Computed values

Experimentally, ZnCa2N2 (I4/mmm) has a smallest direct gap of 1.9 eV (crystalline ZnCa2N2, powder). We ran DFT (LDA) on ZnCa2N2 (No. 139) and found that its calculated smallest direct gap is 1.030 eV.
When GeSi7 (No. 6) is calculated with revTPSS, the calculated smallest direct gap is 0.369 eV.
When Bi2TiS6 (No. 43) is calculated with DFT-r2SCAN, the calculated smallest direct gap is 1.357 eV.
We ran HSE06@PBE on Ga3AlLi4O8 (No. 1) (biaxially strained by +1.2% in the (001) plane) and found that its calculated smallest direct gap is 5.413 eV.
We ran DFT-PBE on alpha-sodium disulfide (biaxially strained by -1% in the (0001) plane) and found that its calculated smallest direct gap is 1.657 eV.
When AlGaIn2As4 (No. 156) is calculated with DFT-HSE06, the calculated smallest direct gap is 0.510 eV.
When Sn4GeSi7 (No. 6) (biaxially strained by -3% in the (001) plane) is calculated with DFT-HSE06, the calculated smallest direct gap is 0.629 eV.
We ran HSEsol on a sheet of GeSe (+4.8% uniaxial strain along a shortest lattice vector, other dimensions held) and found that its calculated smallest direct gap is 1.435 eV.
When Mo2SSe3 (P3m1) is calculated with PBE+D3(BJ), the calculated smallest direct gap is 1.208 eV.
We ran HSE06@PBE on MgCdGa4O8 (F-43m) (-1% biaxial strain in the (001) plane) and found that its calculated smallest direct gap is 3.651 eV.
We ran HSE06@PBE on LaYO3 (C2/m) (-3% biaxial strain in the (001) plane) and found that its calculated smallest direct gap is 5.917 eV.
We ran DFT-HSE06 on In2PAs (No. 115) (at p = 4 GPa) and found that its calculated smallest direct gap is 0.825 eV.